First-principles data

Formula	Space group	System	Functional	Remark	Result	experiment
triclinic Zn$_{3}$CdSn$_{4}$As$_{6}$Sb$_{2}$	P1, #1	-	DFT-r2SCAN	-	energy of mixing ΔE$_{mix}$ (reference states: Cd$_{2}$Sn$_{2}$As$_{3}$Sb and Zn$_{2}$Sn$_{2}$As$_{3}$Sb, both in space group C2) 6.297 meV atom⁻¹	-
orthorhombic Cd$_{3}$Zn$_{2}$S$_{4}$Te	Imm2, #44	neutral antisite Te on the Zn sublattice (next to 4 S), relative to the pure elements, supercell of 30 atoms	DFT-PBEsol	-	defect formation enthalpy ΔH$_{f}$ 2.96 eV	-
cubic Cs$_{2}$LiCoC$_{6}$N$_{6}$	Fm$\bar{3}$m, #225	-	PBEsol+DMFT	-	largest paramagnetic-state d-shell local moment at long times 0.040 μ_B; max. instantaneous d moment 1.253 μ_B	-
MgSn2	P-62m	Au substituting for Mg, 1 in 12	AM05	doubtful: it includes the strain energy of another functional's geometry	ΔE$_{sub}$ -0.20 eV	-
trigonal Ti$_{3}$Co$_{2}$Cu(10$\bar{1}$0) slab	P$\bar{3}$m1, #164	film thickness 3.6 Å	DFT-r2SCAN	doubtful	electronic DOS in a window of about ±0.2 eV centered on the Fermi energy 0.836 states/eV per atom; spin polarisation near the Fermi level 20.24 %; largest local magnetic moment (spin contribution) 0.820 μ_B	-
ScPtGaAl	Cmc21	(110) surface, 11.5 Å film	DFT-PBEsol	-	electronic DOS in a window of about ±0.2 eV centered on the Fermi energy 0.529 states/eV per atom	-
tetragonal Ag$_{5}$InSn	P4/mmm, #123	Ga replacing Sn, substitution level 1/4	DFT-r2SCAN	doubtful	ΔE$_{sub}$ 0.07 eV	-
AgAlS2	Pna21	(100) surface, 13.2 Å film	DFT-HSE06	-	calculated energy gap 2.89 eV	AgAlS2 (I-42d): band gap 3.19 eV (the energy of the direct band-edge exciton, at 300 K, by thermoreflectance spectroscopy, on a single crystal)
Ga4Ti2Tb(1 0 1)	I4/mmm	4.2 Å film	DFT-PBEsol	-	net magnetization 1.15 μ_B/atom	-
cubic Pd$_{2}$AuBi	Fm$\bar{3}$m, #225	-	HISS	-	calculated energy gap 0.00 eV	-
tetragonal Nb$_{2}$Mn$_{2}$Ru$_{2}$AlGa	P$\bar{4}$m2, #115	-	DFT-r2SCAN	doubtful: it includes the strain energy of another functional's geometry	energy of mixing ΔE$_{mix}$ (reference states: NbMnRuGa and NbMnRuAl, both in space group F$\bar{4}$3m) -2.062 meV atom⁻¹	-
ringwoodite (magnesium orthosilicate)	-	-	DFT-PBEsol	-	m$_{e}$* 0.39 m₀	-